First-principles data

Task: estimate the SevenNet-l3i5 (machine-learned potential) result for orthorhombic N4Nb2TaZr (space group Pmm2, #25).
Answer: shear modulus (Hill average) 145.5 GPa and Young's modulus (Hill average) 374.4 GPa

Q: What does DFT (PBEsol) give for tetragonal ordered Al0.5In0.5N (space group P4/mmm, #123)?
A: The shear modulus (Hill average) is 135.8 GPa, the Young's modulus (Hill average) is 334.1 GPa, the elastic constant C11 is 414.1 GPa, the elastic constant C12 is 61.90 GPa and the elastic constant C13 is 141.6 GPa.

Task: estimate the PET-OMat-S (machine-learned potential) result for In3AlN3Sb (space group Pm).
Answer: shear modulus (Hill average) 35.38 GPa, Young's modulus (Hill average) 92.18 GPa, Poisson's ratio (Hill average) 0.303, longitudinal speed of sound in a polycrystal 4.480 km/s, transverse speed of sound in a polycrystal 2.383 km/s and elastic Debye temperature 303.4 K

Task: estimate the PET-OMat-S (machine-learned potential) result for monoclinic IrO4Ta (space group P2_1/c, #14).
Answer: shear modulus (Hill average) 98.83 GPa, Young's modulus (Hill average) 260.2 GPa, Poisson's ratio (Hill average) 0.317, longitudinal speed of sound in a polycrystal 5.954 km/s, transverse speed of sound in a polycrystal 3.084 km/s and elastic Debye temperature 453.4 K

Q: What does EAM (force field) give for Fe2CoPdNi4 (space group C2/m)?
A: The shear modulus (Hill average) is 58.64 GPa, the Young's modulus (Hill average) is 155.6 GPa, the Poisson's ratio (Hill average) is 0.327, the longitudinal speed of sound in a polycrystal is 5.019 km/s, the transverse speed of sound in a polycrystal is 2.545 km/s and the elastic Debye temperature is 373.7 K.

Task: estimate the SevenNet-0+D3(BJ) (machine-learned potential) result for CdI2-type Br2Mg.
Answer: shear modulus (Hill average) 9.33 GPa, Young's modulus (Hill average) 23.65 GPa, elastic constant C11 56.41 GPa, elastic constant C12 18.45 GPa, elastic constant C13 4.41 GPa and elastic constant C33 16.94 GPa

Task: estimate the MACE-MPA-0 (machine-learned potential) result for YNiCu (space group Imma).
Answer: shear modulus (Hill average) 32.76 GPa, Young's modulus (Hill average) 88.14 GPa, Poisson's ratio (Hill average) 0.345, longitudinal speed of sound in a polycrystal 4.389 km/s, transverse speed of sound in a polycrystal 2.133 km/s and elastic Debye temperature 281.8 K

Task: estimate the DFT (PBEsol) result for tetragonal Cl5Cs3Mg (space group I4/mcm, #140).
Answer: shear modulus (Hill average) 7.59 GPa, Young's modulus (Hill average) 19.12 GPa, elastic constant C11 19.25 GPa, elastic constant C12 8.09 GPa and elastic constant C13 10.85 GPa

Task: estimate the PET-OMAD-S (machine-learned potential) result for tetragonal CuNaSc2Te4 (space group P4/mmm, #123).
Answer: shear modulus (Hill average) 26.42 GPa, Young's modulus (Hill average) 68.50 GPa, elastic constant C11 116.4 GPa, elastic constant C12 16.65 GPa, elastic constant C13 26.14 GPa and elastic constant C33 136.2 GPa

Q: What does PET-OMAD-S (machine-learned potential) give for trigonal ordered Ga0.5Al0.5P (space group P3m1, #156) (at the lattice parameters of GaAlAs2)?
A: The shear modulus (Hill average) is 40.28 GPa, the Young's modulus (Hill average) is 94.28 GPa, the elastic constant C11 is 105.7 GPa, the elastic constant C12 is 24.57 GPa, the elastic constant C13 is 13.11 GPa and the elastic constant C33 is 115.9 GPa.

Task: estimate the MACE-MPA-0 (machine-learned potential) result for gamma-Fe (remark: not the ground state).
Answer: shear modulus (Hill average) 75.59 GPa, Young's modulus (Hill average) 162.3 GPa, elastic constant C11 113.7 GPa, elastic constant C12 38.26 GPa, elastic constant C44 120.0 GPa and Poisson's ratio (Hill average) 0.073
When Fe (Fm-3m) is measured, the Young's modulus is 120 GPa (austenite (fcc), 1185 K, dynamic technique), the C11 is 154 GPa (γ (fcc), single crystal, 1428 K, adiabatic, approximate), the C12 is 122 GPa (γ (fcc), single crystal, 1428 K, adiabatic, approximate) and the C44 is 77 GPa (γ (fcc), single crystal, 1428 K, adiabatic, approximate). When Fe (α, bcc, Im-3m) is measured, the shear modulus is 84 GPa and the Poisson's ratio is 0.29.

Q: What does SevenNet-l3i5 (machine-learned potential) give for SnGe2SiO8 (space group P2)?
A: The shear modulus (Hill average) is 110.4 GPa, the Young's modulus (Hill average) is 281.9 GPa, the Poisson's ratio (Hill average) is 0.277, the longitudinal speed of sound in a polycrystal is 7.750 km/s, the transverse speed of sound in a polycrystal is 4.304 km/s and the elastic Debye temperature is 668.0 K.

Task: estimate the SevenNet-0 (machine-learned potential) result for tetragonal Al2MnRu (space group P4/mmm, #123).
Answer: shear modulus (Hill average) 57.21 GPa, Young's modulus (Hill average) 145.2 GPa, elastic constant C11 139.3 GPa, elastic constant C12 78.87 GPa, elastic constant C13 92.34 GPa and elastic constant C33 138.1 GPa

Task: estimate the PET-OMAD-S (machine-learned potential) result for orthorhombic C5Hf2NbTa2 (space group Imm2, #44).
Answer: shear modulus (Hill average) 163.7 GPa, Young's modulus (Hill average) 408.2 GPa, Poisson's ratio (Hill average) 0.247, longitudinal speed of sound in a polycrystal 6.199 km/s, transverse speed of sound in a polycrystal 3.592 km/s and elastic Debye temperature 527.2 K

Task: estimate the DFT-LDA result for 3R-S2W (space group R3m, #160).
Answer: shear modulus (Hill average) 51.95 GPa, Young's modulus (Hill average) 124.9 GPa, elastic constant C11 270.8 GPa, elastic constant C12 63.68 GPa and elastic constant C13 19.91 GPa
As measured, S2W (P63/mmc) has a Young's modulus of 302.4 GPa (monolayer).

Q: What does MACE-MPA-0 (machine-learned potential) give for Ti3Ta3Al2C4 (space group P-3m1)?
A: The shear modulus (Hill average) is 128.6 GPa, the Young's modulus (Hill average) is 316.1 GPa, the elastic constant C11 is 386.8 GPa, the elastic constant C12 is 116.5 GPa, the elastic constant C13 is 108.0 GPa and the elastic constant C33 is 318.9 GPa.

Q: What does PET-OMat-S (machine-learned potential) give for trigonal Al3AsPSb (space group P3m1, #156)?
A: The shear modulus (Hill average) is 34.41 GPa, the Young's modulus (Hill average) is 87.13 GPa, the elastic constant C11 is 110.4 GPa, the elastic constant C12 is 36.66 GPa, the elastic constant C13 is 34.68 GPa and the elastic constant C33 is 126.4 GPa.

Q: What does PET-OMAD-S (machine-learned potential) give for rhombohedral C5HfTa4 (space group R-3m, #166)?
A: The shear modulus (Hill average) is 166.7 GPa, the Young's modulus (Hill average) is 420.0 GPa, the elastic constant C11 is 502.8 GPa, the elastic constant C12 is 162.7 GPa, the elastic constant C13 is 210.3 GPa and the elastic constant C33 is 451.2 GPa.
Experimentally, Ta0.8Hf0.2C (alloy, Fm-3m) has a Young's modulus of 484 GPa (nanoindentation).

Q: What does PET-MAD-S 1.6 (machine-learned potential) give for orthorhombic Al3AsP2 (space group C222_1, #20)?
A: The shear modulus (Hill average) is 44.89 GPa, the Young's modulus (Hill average) is 112.3 GPa, the highest zone-centre vibration of the computed cell is 440.4 cm⁻¹, the energy relative to the I-4m2 order is -1.838 meV/atom, the Poisson's ratio (Hill average) is 0.251 and the Vickers hardness (empirical estimate) is 6.778 GPa.

Q: What does PET-MAD-S 1.6 (machine-learned potential) give for monoclinic HfN4Nb2Ti (space group P2/m, #10)?
A: The shear modulus (Hill average) is 117.2 GPa, the Young's modulus (Hill average) is 303.6 GPa, the Poisson's ratio (Hill average) is 0.295, the longitudinal speed of sound in a polycrystal is 6.662 km/s, the transverse speed of sound in a polycrystal is 3.592 km/s and the elastic Debye temperature is 541.8 K.

Task: estimate the DFT (PBEsol) result for tetragonal Ba2GaO6Ta (space group P4/mmm, #123).
Answer: shear modulus (Hill average) 102.8 GPa, Young's modulus (Hill average) 254.7 GPa, elastic constant C11 331.4 GPa, elastic constant C12 103.3 GPa and elastic constant C13 100.0 GPa

Q: What does rigid-ion Morse (force field) give for rock-salt ZnO (space group Fm-3m)?
A: The shear modulus (Hill average) is 114.2 GPa, the Young's modulus (Hill average) is 285.7 GPa, the elastic constant C11 is 326.5 GPa, the elastic constant C12 is 123.6 GPa, the elastic constant C44 is 123.6 GPa and the Poisson's ratio (Hill average) is 0.251.
When ZnO (P63mc) is measured, the Young's modulus is 124 GPa (298 K). When ZnO (wurtzite, P63mc) is measured, the Poisson's ratio is 0.356 (Voigt average from measured single-crystal stiffnesses). When ZnO (zincite, P63mc) is measured, the shear modulus is 46.8 GPa (single crystal, 298 K).

Q: What does PET-OMat-S (machine-learned potential) give for orthorhombic F4FeMg (space group Cmmm, #65)?
A: The shear modulus (Hill average) is 38.26 GPa and the Young's modulus (Hill average) is 100.9 GPa.

Task: estimate the DFT (PBE) result for orthorhombic AsGaIn2Sb2 (space group Imm2, #44).
Answer: shear modulus (Hill average) 23.08 GPa, Young's modulus (Hill average) 58.54 GPa, Poisson's ratio (Hill average) 0.268, Vickers hardness (empirical estimate) 3.484 GPa, longitudinal speed of sound in a polycrystal 3.704 km/s and transverse speed of sound in a polycrystal 2.084 km/s